r2SCAN meta-GGA gives Ca2P2Sn (space group Cmc2_1) a formation energy of -0.93 eV per atom. DFT-LDA gives Al2S2Te (space group I4_1md) a formation energy of -0.93 eV per atom. BEEF-vdW gives CdHgSb4S8 (space group C2/m) a formation energy of -0.33 eV per atom. r²SCAN+rVV10 predicts that Co2Mg2O5Zn (space group Imm2) has a formation energy of -1.90 eV per atom. MACE-MPA-0 (machine-learned potential) gives BiO4P (space group Cmcm) a formation energy of -2.14 eV per atom. Experimentally, BiO4P (monoclinic, P21/c) has a formation enthalpy of -1173 kJ/mol. HSE06 hybrid DFT gives Al2Cu (space group Cmcm) a formation energy of -0.06 eV per atom. Experimentally, Al2Cu (I4/mcm) has a formation enthalpy of -0.141 eV/atom (298 K). r²SCAN+D3(BJ) predicts that HLuSeTe (space group Pm) has a formation energy of -1.07 eV per atom. MACE-MPA-0 (machine-learned potential) predicts that C2Ge5HfSi6 (space group R3m) has a formation energy of 0.16 eV per atom. r2SCAN meta-GGA predicts that Ag2BaMgSi (space group I-4m2) has a formation energy of -0.18 eV per atom. r²SCAN+rVV10 predicts that ordered Mg0.75Hg0.25Te (space group R3m) (remark: doubtful: it includes the strain energy of another functional's geometry) has a formation energy of -0.80 eV per atom. DFT (PBEsol) predicts that B19 MoRh (space group Pmma) has a formation energy of -0.22 eV per atom. DFT-LDA predicts that K2O6RuY (space group Fm-3m) has a formation energy of -2.13 eV per atom. r2SCAN meta-GGA predicts that Co2GaV (space group P4/mmm) has a formation energy of -0.20 eV per atom. Experimentally, Co2GaV (Fm-3m) has a formation enthalpy of -113.6 kJ/mol, or -0.2943 eV/atom (powder, 298 K, high-temperature direct synthesis calorimetry). SCAN predicts that Al2B2N5Y (space group Imm2) (remark: doubtful: it includes the strain energy of another functional's geometry) has a formation energy of -1.09 eV per atom. PET-MAD-S 1.6+D3(BJ) (machine-learned potential) gives MgIn2GeN4 (space group I-42m) a formation energy of -0.45 eV per atom. MACE-MPA-0 (machine-learned potential) predicts that InPTi2 (space group P6_3/mmc) has a formation energy of -0.69 eV per atom.